compound; symmetry; system; method; remark; result; expt.
GaIn5As2N4; No. 8; -; MACE-MPA-0 (machine-learned potential); -; formation energy 0.0 eV/atom; -
zirconium(III) nitride; No. 194; neutral vacancy on the zirconium sublattice, 36-atom cell, N-rich; PET-MAD-S 1.6 (machine-learned potential); -; E_f 0.5 eV; -
wurtzite carborundum (10-10); -; 8.0 Å film, hydrogen-capped; rev-vdW-DF2; -; calculated band-gap energy 3.1 eV; bulk SiC (2H, P63mc): band gap = 3.2 eV
sodium barium strontium phosphide Na3Ba2SrP3; No. 38; -; DFT (PBEsol); -; "hole effective mass (harmonic mean over directions) 0.316 m_e; Hill shear modulus 25.86 GPa; E_VRH 63.13 GPa; ω_max(Γ) of the simulation cell 218.3 cm-1; energy of mixing ΔE_mix (reference states: NaSrP and NaBaP, both in space group P-62m) 2.364 meV atom⁻¹; ν_H 0.221"; -
D023 ZrAl3; I4/mmm; -; DFT (PBEsol); -; "unit-cell parameter a 3.985 Å; unit cell dimension c 17.18 Å"; a = 4.014, c = 17.315 Å (powder X-ray diffraction)
tungsten molybdenum carbide WMo2C3; No. 187; niobium substitutional on molybdenum, 12.5% Nb; r2SCAN meta-GGA; -; density of states within about 0.4 eV of the Fermi energy 0.235 states/eV per atom; -
alpha-PbO2-type germanium oxide; No. 60; -; HSE06@PBE; -; calculated band-gap energy 3.2 eV; GeO2 (rutile, P42/mnm): band gap = 4.68 eV
Na2ClF (110); No. 123; 10.6 Å film; DFT (PBE); -; IP 6.7 eV; -
alpha-LiAlO2; R-3m; (11-20) surface, 8.4 Å film; PBE+D3(BJ); -; calculated E_g^dir 3.625 eV; -
cubic titanium(IV) carbide (110); -; 10.7 Å film; MEAM (force field); -; surface energy 3.8 J/m²; TiC (Fm-3m): mean surface energy = 1.19 J/m² (face)
SrRbCO3F; -; (11-20) film, about 8 Å thick, with Se for the outermost O; LAK; -; CBM depth below vacuum 2.2 eV; -
CoCuAl2 intermetallic; -; (110) film, about 10 Å thick; r2SCAN meta-GGA; doubtful; WF 4.7 eV; -
H4NBr; P-43m; (110) surface, 8.4 Å film; PBE+D3(BJ); -; IP 5.5 eV; -
Ru6LaDyBC3; No. 187; -; r²SCAN+D3(BJ)-ATM; doubtful: the cell isn't fully relaxed; formation energy -0.1 eV/atom; -
vanadium tungsten nitride VWN2; No. 44; (100) slab, 8.4 Å film; DFT (PBEsol); -; WF 4.5 eV; -
theta-aluminium oxide (100); -; 5.8 Å film; HSE06@PBE; -; calculated E_g^dir 6.221 eV; bulk Al2O3 (α (sapphire), R-3c): band gap = 8.8 eV